Within PBE+D3(BJ), Nb2Hf3Se8Te2 (#156) is found to have a density of 7.582 g/cm³, a mean distance to the nearest neighbour of 2.665 Å, a lattice constant a of 3.626 Å, a lattice constant c of 30.94 Å and a mean distance from the Nb site to its 6 nearest neighbours of 2.630 Å. ordered Co2Ge0.5Si0.5 (#187) was studied in DFT (r2SCAN), where its density equals 8.653 g/cm³, its mean distance to the nearest neighbour equals 2.303 Å, its lattice constant a equals 3.904 Å, its lattice constant c equals 4.891 Å and its mean distance from the Co site to its first shell of neighbours equals 2.508 Å. Experiment gives PdSi (Pnma) a density of 7.69 g/cm³ and a = 5.65, b = 3.4, c = 6.15 Å (powder, X-ray diffraction, on the paper's own axes). MnP-type PdSi (#62) was studied in DFT-PBEsol, where its density equals 7.679 g/cm³, its mean distance to the nearest neighbour equals 2.430 Å, its lattice constant a equals 5.548 Å, its lattice constant b equals 3.450 Å, its lattice constant c equals 6.077 Å and its mean distance from the Pd site to its 6 nearest neighbours equals 2.501 Å. ordered RbCl0.5Br0.5 (#123) was studied in DFT-PBE, where its density equals 3.448 g/cm³, its mean distance to the nearest neighbour equals 3.531 Å, its lattice constant a equals 4.099 Å, its lattice constant c equals 8.206 Å and its mean distance from the Rb site to its 14 nearest neighbours equals 3.787 Å. Within DFT-PBEsol, YCaPS (#123) is found to have a density of 3.604 g/cm³, a mean distance to the nearest neighbour of 2.801 Å, a lattice constant a of 3.961 Å, a lattice constant c of 5.639 Å and a mean distance from the P site to its 6 nearest neighbours of 2.807 Å. Experimentally, NaI (Fm-3m) has a density of 3.67 g/cm³ (nominal density). Within PBE+D3(BJ), NaI (#194) is found to have a density of 3.138 g/cm³, a mean distance to the nearest neighbour of 3.085 Å, a lattice constant a of 5.344 Å, a lattice constant c of 6.414 Å and a shortest distance from Na to another atom of 3.085 Å. Measurements on ReTe2 (orthorhombic, Pbca) find a density of 9.712 g/cm³ (calculated from lattice constants). Within rev-vdW-DF2, ReTe2 (#164) is found to have a density of 9.655 g/cm³, a mean distance to the nearest neighbour of 2.712 Å, a lattice constant a of 3.770 Å, a lattice constant c of 6.167 Å and a shortest distance from Re to another atom of 2.712 Å. Within DFT-PBEsol, PbBa3S4 (#221) is found to have a density of 5.082 g/cm³, a mean distance to the nearest neighbour of 3.125 Å, a lattice constant a of 6.251 Å and a mean distance from the Pb site to its 6 nearest neighbours of 3.125 Å. CoMnOsSi (#216) was studied in DFT-PBEsol, where its density equals 11.58 g/cm³, its mean distance to the nearest neighbour equals 2.492 Å, its lattice constant a equals 5.754 Å and its mean distance from the Os site to its 8 nearest neighbours equals 2.492 Å. AlGa3In2As6 (#8) was studied in DFT-PBEsol, where its density equals 5.176 g/cm³, its mean distance to the nearest neighbour equals 2.478 Å, its lattice constant a equals 21.34 Å, its lattice constant b equals 4.094 Å, its lattice constant c equals 6.724 Å and its β of the conventional cell equals 90.00 °. WSTe (#6) was studied in PBE+D3(BJ), where its density equals 9.098 g/cm³ and its mean distance to the nearest neighbour equals 2.509 Å. W4C3Si5 (Cm) was studied in DFT-PBE, where its density equals 10.20 g/cm³, its mean distance to the nearest neighbour equals 2.145 Å, its lattice constant a equals 7.901 Å, its lattice constant b equals 4.531 Å, its lattice constant c equals 8.327 Å and its β of the conventional cell equals 94.98 °. Within DFT-PBEsol, NiCo2Fe (#47) is found to have a density of 9.098 g/cm³, a mean distance to the nearest neighbour of 2.458 Å, a lattice constant a of 2.464 Å, a lattice constant b of 3.472 Å, a lattice constant c of 4.959 Å and a mean distance from the Ni site to its 12 nearest neighbours of 2.462 Å. Within rev-vdW-DF2, ScB2N3 (#38) is found to have a density of 3.196 g/cm³, a mean distance to the nearest neighbour of 1.547 Å, a lattice constant a of 5.307 Å, a lattice constant b of 2.696 Å, a lattice constant c of 15.77 Å and a mean distance from the Sc site to its 3 nearest neighbours of 2.026 Å. Within DFT (r2SCAN), VTiCN (#160) is found to have a density of 5.580 g/cm³, a mean distance to the nearest neighbour of 2.085 Å, a lattice constant a of 2.967 Å, a lattice constant c of 14.62 Å and a mean distance from the V site to its 6 nearest neighbours of 2.086 Å. Experiment gives MgS (F-43m) a = 5.62 Å (zincblende). Experiment gives MgS (cubic, Fm-3m) a density of 2.68 g/cm³ (298 K). Within DFT-PBEsol, MgS (#216) is found to have a density of 2.075 g/cm³, a mean distance to the nearest neighbour of 2.447 Å, a lattice constant a of 5.651 Å and a mean distance from the Mg site to its 4 nearest neighbours of 2.447 Å. GaAuScZr (#216) was studied in DFT-PBEsol, where its density equals 8.842 g/cm³, its mean distance to the nearest neighbour equals 2.907 Å, its lattice constant a equals 6.714 Å and its mean distance from the Zr site to its 8 nearest neighbours equals 2.907 Å. Within DFT-PBEsol, PtMn3Te4 (#12) (opposite spins on successive (010) layers) is found to have a density of 8.781 g/cm³ and a mean distance to the nearest neighbour of 2.741 Å. Within DFT-PBE, V2SiC (#123) is found to have a density of 5.000 g/cm³, a mean distance to the nearest neighbour of 2.274 Å, a lattice constant a of 3.215 Å, a lattice constant c of 4.561 Å and a mean distance from the V site to its 6 nearest neighbours of 2.276 Å. Within DFT (r2SCAN), NbZrSrBaO6 (#216) is found to have a density of 5.981 g/cm³, a mean distance to the nearest neighbour of 2.209 Å, a lattice constant a of 8.247 Å and a mean distance from the Nb site to its 6 nearest neighbours of 2.023 Å. In experiments on InN (P63mc), the density is 6.88 g/cm³ (wurtzite, 300 K) and a = 3.54, c = 5.71 Å (wurtzite). wurtzite InN (#186) was studied in DFT-PBE, where its density equals 6.635 g/cm³, its mean distance to the nearest neighbour equals 2.186 Å, its lattice constant a equals 3.584 Å, its lattice constant c equals 5.796 Å and its mean distance from the In site to its 4 nearest neighbours equals 2.188 Å. Experiment gives Ni3Sn (Pm-3m) a = 3.734 Å (single crystal, single-crystal X-ray diffraction). Within DFT-PBE, Cu3Au-type Ni3Sn is found to have a density of 9.435 g/cm³, a mean distance to the nearest neighbour of 2.637 Å, a lattice constant a of 3.730 Å and a mean distance from the Sn site to its 12 nearest neighbours of 2.637 Å. In experiments on unstrained SrS (NaCl type, Fm-3m), the density is 3.7 g/cm³. rock-salt SrS (Fm-3m) (+3.6% biaxial strain in the (110) plane) was studied in DFT-PBE, where its density equals 3.395 g/cm³, its mean distance to the nearest neighbour equals 3.055 Å, its shortest distance from S to its first shell of neighbours equals 3.055 Å, its longest distance from S to its first shell of neighbours equals 3.140 Å and its strain normal to the (110) plane equals -2.061 %. Within DFT-PBEsol, TaZr2HfSi4 (#47) is found to have a density of 8.049 g/cm³, a mean distance to the nearest neighbour of 2.668 Å, a lattice constant a of 3.791 Å, a lattice constant b of 4.689 Å, a lattice constant c of 7.593 Å and a mean distance from the Hf site to its 4 nearest neighbours of 2.661 Å. Experimentally, NbO2 (P42/mnm) has a density of 5.9 g/cm³ (rutile type) and a = 4.82, c = 2.98 Å (C4 (rutile type)). rutile NbO2 (P42/mnm) was studied in DFT (LDA), where its density equals 6.043 g/cm³, its mean distance to the nearest neighbour equals 1.999 Å, its lattice constant a equals 4.891 Å, its lattice constant c equals 2.870 Å and its mean distance from the Nb site to its 6 nearest neighbours equals 2.031 Å. GaCuSTe (#38) was studied in DFT-PBEsol, where its density equals 5.375 g/cm³, its mean distance to the nearest neighbour equals 2.373 Å, its lattice constant a equals 8.070 Å, its lattice constant b equals 8.040 Å and its lattice constant c equals 11.16 Å. Within rev-vdW-DF2, SnZnO2 (#99) is found to have a density of 5.195 g/cm³, a mean distance to the nearest neighbour of 2.073 Å, a lattice constant a of 3.882 Å, a lattice constant c of 4.583 Å and a mean distance from the Zn site to its 4 nearest neighbours of 2.017 Å. Experimentally, TiGe (orthorhombic, Pmm2) has a density of 5.86 g/cm³. TiGe (#194) was studied in DFT-PBE, where its density equals 4.611 g/cm³, its mean distance to the nearest neighbour equals 2.532 Å, its lattice constant a equals 4.448 Å, its lattice constant c equals 5.064 Å and its mean distance from the Ti site to its 4 nearest neighbours equals 2.550 Å. Within DFT-PBEsol, VS2 (#74) is found to have a density of 2.249 g/cm³, a mean distance to the nearest neighbour of 2.202 Å, a lattice constant a of 4.561 Å, a lattice constant b of 7.085 Å, a lattice constant c of 10.52 Å and a mean distance from the S site to its first shell of neighbours of 2.256 Å. Within DFT-PBEsol, SnZnEu (#71) is found to have a density of 7.830 g/cm³, a mean distance to the nearest neighbour of 2.820 Å, a lattice constant a of 4.617 Å, a lattice constant b of 7.551 Å, a lattice constant c of 8.177 Å and a mean distance from the Sn site to its 3 nearest neighbours of 2.754 Å. ZrPbBa2O6 (#123) was studied in DFT-PBEsol (remark: doubtful), where its density equals 7.381 g/cm³, its mean distance to the nearest neighbour equals 2.264 Å and its mean distance from the Pb site to its 6 nearest neighbours equals 2.140 Å. ZnPb6S7 (#166) was studied in DFT-PBEsol, where its density equals 7.536 g/cm³, its mean distance to the nearest neighbour equals 2.871 Å, its lattice constant a equals 4.078 Å, its lattice constant c equals 70.37 Å and its mean distance from the S site to its 6 nearest neighbours equals 2.894 Å.